| crystal | symmetry | system | method | remark | volume [Å³ per atom] | experiment |
|---|---|---|---|---|---|---|
| InMg2MoO6 | R3 | +1% (0001) biaxial strain | r²SCAN | - | 11.2 | - |
| cubic O3Y2 | Ia-3 | - | GGA-PBEsol | - | 14.6 | volume 14.89 Å³/atom (diffraction) |
| Fe2O9RuSr3 | P-3m1 | -0.5% (11-20) biaxial strain | GGA-PBEsol | - | 11.3 | - |
| Ge2NpRh2 | I4/mmm | - | MACE-MPA-0 (machine-learned potential) | - | 17.8 | - |
| HfO5PbSi | C2/c | - | r²SCAN | - | 13.6 | - |
| Hf2Si4TiZr | Pm | - | GGA-PBEsol | - | 16.3 | - |
| Mn3N2 | I4/mmm | +2% (001) biaxial strain | PET-OMat-S (machine-learned potential) | not the ground state | 10.0 | - |
| LiPO2 | P21/m | - | MACE-MPA-0+D3(BJ) (machine-learned potential) | - | 11.9 | - |
| AsTa | Fm-3m | - | AM05+SOC | - | 17.6 | - |
| Sc2Ti2Ni7Pd5 | I-42m | +1.5% biaxial strain in the (001) plane | GGA-PBEsol | - | 13.3 | - |
| Lu6O12Ta | R-3 | - | GGA-PBEsol | - | 12.7 | - |
| Cl2La2Sn | R-3m | - | optPBE-vdW | - | 33.4 | - |